Simulation summary

Within DFT-PBE, the BiCs5Sb2Sr2(100) surface (I4mm) (12.0 Å thick film) (remark: doubtful: the gap is so narrow that the bands may be crossed or inverted) is found to have a computed energy gap of 0.1 eV. Within DFT-PBE, a neutral vacancy on the Te sublattice in NbS2TaTe2 (P-6m2) (24-atom supercell) (remark: doubtful) is found to have a DOS within ~0.4 eV of EF of 0.678 states/eV per atom. An isolated sheet of InTe (P-6m2) (layer count 3) was studied in HSE06+D3(BJ), where its E_vac − E_VBM equals 5.1 eV. A neutral vacancy on the S sublattice (site 1 of 8) in HfS8Sn3 (P1) (48-atom supercell) was studied in DFT (LDA), where its computed E_gap (HOMO-LUMO) equals 0.000 eV. Within DFT (LDA), AsGa2P (P3m1) is found to have a V/N of 21 Å³/atom. the O2Ti(001) surface (Pnma) (18.0 Å thick film) was studied in TPSS (remark: doubtful: it includes the strain energy of another functional's geometry), where its surface energy equals 0.7 J/m2. Measurements on O2Ti (rutile, P42/mnm) find a mean surface energy of 2.2 J/m² (anhydrous surface). Within hybrid DFT (HSE06), an As substitutional on S in a sheet of MoSSe (25% As-doped) is found to have a computed maximum gap around the Fermi energy of 1.530 eV, a computed E_gap (HOMO-LUMO) of 0.128 eV and a highest spin moment of any atom of 0.264 μ_B. Within DFT-PBEsol, the O4TiV(010) surface (Cmmm) (9.9 Å thick film) is found to have an E_vac − EF of 5.3 eV. An isolated sheet of GaTe was studied in DFT-PBEsol, where its a-axis lattice constant equals 4.051 angstrom, its mean nearest-neighbour (NN) spacing equals 2.551 angstrom, its z_max − z_min of the atomic positions equals 4.991 angstrom and its average distance from Te to its 3 nearest neighbors equals 2.665 angstrom. An isolated sheet of HfS2Se2Zr (Cm) (1L) was studied in HSE06@PBE, where its computed energy gap equals 1.4 eV. A neutral native Ge interstitial in Ge3N8Sn3 (R3) (28 atoms per supercell, pure elements as reference) was studied in MACE-MPA-0 (machine-learned potential), where its E_f equals 2.5 eV. SC16 AsGa was studied in DFT-PBE, where its V/N equals 22 Å³/atom. As measured, AsGa (F-43m) has a volume of 22.59 Å³/atom (diffraction). Within DFT-PBE, SSe7Si2Sn2 (P1) is found to have a ΔE_mix vs. C2 Sn4SSe7 and C2 Si4SSe7 of -15.60 meV atom⁻¹. the FeNi(11-20) surface (R-3m) (3.7 Å thick film) was studied in DFT-PBE, where its E_vac − EF equals 3.8 eV. Within DFT (r2SCAN), a Cl substitutional on P (next to 4 Mo and 2 Ti) in MoP2Ti (Imm2) (1-in-18 replacement) is found to have a DOS within ~0.4 eV of EF of 0.332 states/eV per atom. Within DFT (r2SCAN), a neutral vacancy on the Cd sublattice (next to 4 Cd and 8 Os) in Cd3Os4Si3 (C2/m) (30-atom supercell) is found to have a DOS within ~0.4 eV of EF of 0.607 states/eV per atom.